Mg4S2SeTe in C2/m; r2SCAN; volume 20 A^3/atom
Ag2PtF6 in R-3; WC; volume 14 A^3/atom
cotunnite HfO2; r2SCAN; volume 10 A^3/atom [lab value: HfO2 (P21/c): volume = 11.53 Å³/atom (diffraction)]
K4SiGeP4 in I222, -1% uniaxial strain along [001]; PET-MAD-S 1.6+D3(BJ) (machine-learned potential); volume 27 A^3/atom
YSc2InN in P4/mmm, uniaxially strained by +1.5% along [110]; HSE06; volume 19 A^3/atom
V6MoRh in Cmmm; optPBE-vdW; volume 14 A^3/atom
AlB2-type BaGa2; HSE06; volume 29 A^3/atom
RbK2LaBr6 in R3; B1WC; volume 41 A^3/atom
HfZrPt2Ga4 in Amm2, at p = 4 GPa; MACE-MPA-0 (machine-learned potential); volume 17 A^3/atom
HfThBr8 in I-4m2; r2SCAN; volume 30 A^3/atom
In2GaNSb2 in P3m1; r2SCAN; volume 26 A^3/atom
WC-type ZrTe; PBEsol; volume 23 A^3/atom [lab value: volume = 23.68 Å³/atom (diffraction)]
ScIr2NiB in P4/mmm; SevenNet-0 (machine-learned potential); volume 14 A^3/atom
In4GeS3 in I4/mmm, uniaxially strained by +1% along [100]; HSE12; volume 22 A^3/atom
Sn2Zn2S3Se in P3m1; HSE06; volume 28 A^3/atom
Ba2CN2BrI in Cm; MACE-MPA-0+D3(BJ) (machine-learned potential); volume 28 A^3/atom
CdHg5Se2Te4 in Cm; r2SCAN+D3(BJ); volume 33 A^3/atom
Ba2Pt2Zn in R-3m; r2SCAN; volume 34 A^3/atom
GeS2 in Ibam; HISS (remark: doubtful: it relaxed to a cell whose proportions differ from the given one's by over 8%); volume 32 A^3/atom [lab value: GeS2 (I-42d): volume = 22.88 Å³/atom (diffraction)]
PdNiCuGa in I-4m2; TPSS; volume 13 A^3/atom
Zn2HfO4 in C2/m, under biaxial strain of -0.5% in the (010) plane; r2SCAN; volume 13 A^3/atom
BaCuAlSi2 in I-4m2, +1.6% uniaxial strain along [001]; r2SCAN+SOC; volume 20 A^3/atom
MgO2 in Pa-3, +3% uniaxial strain along [001]; MACE-MPA-0 (machine-learned potential); volume 10 A^3/atom
CuAl2-type Ta2Ni; rVV10; volume 16 A^3/atom [lab value: volume = 15.69 Å³/atom (diffraction)]
ZrPdAgSn in F-43m; HSE06; volume 19 A^3/atom
Cs2Y2CaMgSe6 in Amm2; PET-MAD-S 1.6 (machine-learned potential); volume 33 A^3/atom
Hf3NbAl2 in C2/m; HSEsol; volume 19 A^3/atom
Be4ZnSe5 in R3m; PBEsol; volume 18 A^3/atom
AlSc2Ga2N5 in R-3m; PET-OMAD-S (machine-learned potential); volume 10 A^3/atom
Sn3GeSi2 in Imm2; optB88-vdW; volume 29 A^3/atom
MgCdSi2SbAs3 in P1; Hartree-Fock; volume 26 A^3/atom
Mg3ZnS2SeTe in Pm; r2SCAN; volume 25 A^3/atom